First-principles data

MS0 gives L21 NbRu2Al ((001) plane strained biaxially by +1.5%) a volume of 14.8 Å³/atom. Measurements on unstrained NbRu2Al (Fm-3m) find a volume of 14.43 Å³/atom (diffraction).